r²SCAN predicts that the (110) surface of Ti3Co2 (P4/mmm) (6.2 Å film) (remark: doubtful: two programs disagree under PBEsol) has a magnetic moment of 0.13 μ_B/atom.
r²SCAN gives neutral lead on the sulfur site (site 3 of 5) in Pb3Cd3S5Se (P1, #1) (24-atom cell, from the pure elements) a formation energy of 3.54 eV.
HSE06 predicts that strontium tungstate (C2/c, #15) has a computed widest DOS gap near the Fermi level E_F of 5.946 eV and a computed energy gap between occupied and unoccupied states of 5.946 eV.
HSE06 gives TaWCo3 (Cc) a near-Fermi-level density of states (DOS, window half-width ≈ 0.4 eV) of 0.504 states/eV per atom.
MACE-MPA-0 (machine-learned potential) predicts that the (10-11) surface plane of Fe2Co3 (R-3m, #166) (4.2 Å film) (remark: not the ground state) has a surface energy of 2.40 J m⁻².
When SrPSe3 (P21/c) is measured, the volume is 26.68 Å³/atom (diffraction). MACE-MPA-0 (machine-learned potential) predicts that SrPSe3 (P21/c, #14) has a V/N of 28.0 Å³ per atom.
AM05 gives a neutral tantalum vacancy in Ti3TaC (C2/m, #12) (30-atom cell) a near-Fermi-level density of states (DOS, window half-width ≈ 0.4 eV) of 1.029 states/eV per atom.
N12 gives the (10-10) surface plane of CaCu2Al (P63/mmc, #194) (3.6 Å film) a near-Fermi-level density of states (DOS, window half-width ≈ 0.2 eV) of 0.549 states/eV per atom.
PBEsol gives neutral tin on the indium site in Sr3PtIn3Sn2 (P31m, #157) (27-atom cell) a near-Fermi-level density of states (DOS, window half-width ≈ 0.4 eV) of 0.363 states/eV per atom.
PBEsol+DMFT gives ordered MnP0.5As0.5 (Pmn21, #31) a computed energy band gap of 0.00 eV.
PBEsol predicts that Ag3Ga2Al6 (R-3m, #166) (remark: doubtful) has a near-Fermi-level density of states (DOS, window half-width ≈ 0.4 eV) of 0.332 states/eV per atom.
PBEsol+D3(BJ) gives the (010) surface of imiterite (Ag2HgS2) (P21/c) (11.8 Å film) (remark: doubtful: it includes the strain energy of another functional's geometry) a surface energy of 0.92 J m⁻².
PBEsol gives niobium on the silicon site in thortveitite-type indium disilicate (25% Nb) (remark: doubtful: differences from other cells or methods may come from unequal k-meshes, smearings or other settings) a maximum site-projected spin moment of 0.123 Bohr magnetons.
rVV10 predicts that the (1 0 1) surface plane of UCuSb2 (P4/nmm, #129) (11.7 Å film) has a magnetic moment of 0.60 μ_B/atom.
r2SCAN+D3(BJ)-ATM predicts that Sn substituting for Ga in LaZn5Ga2 (Immm) (1 in 8) has a near-Fermi-level density of states (DOS, window half-width ≈ 0.4 eV) of 0.251 states/eV per atom.
SevenNet-0 (machine-learned potential) gives the (1 0 0) surface plane of GdPd2Si (Pnma, #62) (11.0 Å film) a surface energy of 1.23 J m⁻².
MACE-MPA-0 (machine-learned potential) gives bismuth on the tellurium site (next to 2 Ba and 2 La) in BaLa2Te4 (Cmcm, #63) (1 in 16) a substitution energy of 2.26 eV.
MS2 predicts that neutral niobium on the tellurium site in Rb3NbSe3Te (R3m, #160) (32-atom cell) has a total spin moment m_s of the cell of 5 Bohr magnetons and a maximum site-projected spin moment of 3.155 Bohr magnetons.
DD-RSH-CAM predicts that technetium on the manganese site in Rb2NaMnO4 (P21/m, #11) (1 in 4) (remark: doubtful) has a computed widest DOS gap near the Fermi level E_F of 4.169 eV.
r²SCAN gives cadmium on the indium site in wurtzite indium antimonide (6.25% Cd) a length of lattice vector a of 4.617 Å, a c lattice constant of 7.604 Å, a doped-site bond distance d_avg, averaged over the 4 nearest neighbours of 2.810 Å and a change in cell volume per atom of -0.497 %.
HSE06 predicts that BaAgSeF (P4/nmm) has a computed lowest direct bandgap of 2.240 eV.
HSE06 predicts that a film, in (001) orientation, of Cr2ZrS4 (about 11 Å thick (on the ordered crystal's own axes)) has a near-Fermi-level density of states (DOS, window half-width ≈ 0.2 eV) of 0.286 states/eV per atom, a near-E_F spin polarization of 44.37 % and a maximum site-projected spin moment of 3.296 Bohr magnetons.
PBEsol predicts that the (1 1 0) surface plane of Ti4RuCoCu2 (P4mm, #99) (10.8 Å film) has a WF of 4.39 eV.
HISS predicts that arsenic on the selenium site (3-fold site) in RbTlCdSe2 (C2/m, #12) (1 in 12) (remark: doubtful) has a computed widest DOS gap near the Fermi level E_F of 1.116 eV.